First-principles data

- Ti3HfO8 [Pm, #6]: r²SCAN mean distance from the Hf site to its 5 nearest neighbours 2.003 Å
- marcasite-type RuTe2 [Pnnm, #58], +3.6% uniaxial strain along [100]: GGA-PBE (remark: doubtful) energy relative to the unstrained cell 11.45 meV/atom
- IrSi [F-43m, #216]: PET-OMAD-S (machine-learned potential) volume 18.6 Å³ per atom [measured: IrSi (Pnma): volume = 13.99 Å³/atom (diffraction)]
- SrSbP [P4/nmm, #129], +1.6% biaxial strain in the (001) plane: GGA-PBEsol calculated band gap 0.00 eV
- TiRuO4 [P-42_1m, #113], +1% biaxial strain in the (100) plane: r²SCAN volume 10.5 Å³ per atom
- Al2PAs [R3m, #160]: r²SCAN+D4 hole mass (harmonic mean over directions) 0.310 m_e
- Na5LiS6 [Amm2]: PET-OMat-S (machine-learned potential) volume 22.0 Å³ per atom
- BaPbZr2O6 [I4mm, #107]: GGA-PBEsol volume 14.6 Å³ per atom
- SnSiS4 [C2, #5]: GGA-PBEsol volume 26.7 Å³ per atom
- Sn2PbSi [Pmm2]: GGA-PBE energy of formation 0.21 eV per atom
- SiS2 [I-42d], on the lattice of GeS2: optB88-vdW (remark: doubtful: it relaxed to a cell whose proportions differ from the given one's by over 8%) lowest optical phonon at the zone centre (negative if imaginary) 112.8 cm⁻¹
- Hf3NbO8 [Amm2, #38], -3% uniaxial strain along [010], other dimensions held: GGA-PBEsol uniaxial stress, positive in tension -12.79 GPa